DFT results

According to r2SCAN, MoFeSi (F4̄3m, #216) has an atomic volume of 14 Å^3/atom.

According to r2SCAN, tungsten trioxide (WO₃) (Pnma, #62) has an atomic volume of 13 Å^3/atom. Experimentally, WO3 (P21/c) has a volume of 13.24 Å³/atom (diffraction).